{"formula": "SnGeTe3", "sg": "P-31m", "xc": "optB88-vdW", "V/N [Å3/atom]": 33}
{"formula": "PbInPt₁₀", "sg": "Pmmm, no. 47", "xc": "DFT (r2SCAN)", "E_f [eV per atom]": -0.2}
{"formula": "RuInO4", "sg": "P21/c", "xc": "MACE-MPA-0 (machine-learned potential)", "modulus of rigidity (Hill average) [GPa]": 61.68, "VRH-averaged elastic modulus E [GPa]": 165.3, "Poisson's ratio (Voigt–Reuss–Hill average)": 0.340, "longitudinal wave speed c_L in a polycrystal [km s⁻¹]": 6.311, "v_t (polycrystal) [km s⁻¹]": 3.108, "θ_D^el [K]": 452.2}
{"formula": "BaCaMn4As4", "sg": "Pm", "xc": "WC", "density of states within about 0.2 eV of the Fermi energy [states/eV per atom]": 0.682, "highest spin moment of any atom [μB]": 2.966}
{"formula": "Cu₃Ni₂Co₂", "sg": "Imm2, no. 44", "xc": "optB88-vdW", "density of states within about 0.2 eV of the Fermi energy [states/eV per atom]": 1.075, "spin polarisation of the electronic states near the Fermi level [%]": -67.73, "highest spin moment of any atom [μB]": 1.541}
{"formula": "Pd₂Ti", "sg": "I4/mmm, no. 139", "case": "-1.5% [100] uniaxial strain", "xc": "WC", "density of states within about 0.2 eV of the Fermi energy [states/eV per atom]": 0.674, "mean magnitude of the group velocity on the Fermi surface [10⁵ m/s]": 3.322}
{"formula": "TaAlSn₂O₆", "sg": "R3̄, no. 148", "xc": "mBEEF", "computed direct band gap [eV]": 2.704}
{"formula": "Pt₉MnHf₂", "sg": "P4/mmm, no. 123", "xc": "HISS", "computed E_g [eV]": 0.0}
{"formula": "Bi₂Ca₆O", "sg": "Fm3̄m, no. 225", "xc": "DFT (r2SCAN)", "ρ [g/cc]": 4.538, "mean distance to the closest neighbouring atom [Å]": 2.670, "cell length a [Å]": 9.957, "average of the 12 shortest interatomic distances from the Bi site [Å]": 3.521}
{"formula": "As2SnTeSe4", "sg": "P1", "xc": "PET-OMAD-S+D3(BJ) (machine-learned potential)", "E_f [eV per atom]": 0.0}
{"formula": "B2 AlRu", "xc": "PBEsol+SOC", "computed E_g [eV]": 0.0, "measured": "band gap = 0 eV (metallic, no gap)"}
{"formula": "HfTiSe4", "sg": "C2", "xc": "r2SCAN+D3(BJ)", "ΔE vs. C2/m order [meV per atom]": 0.014}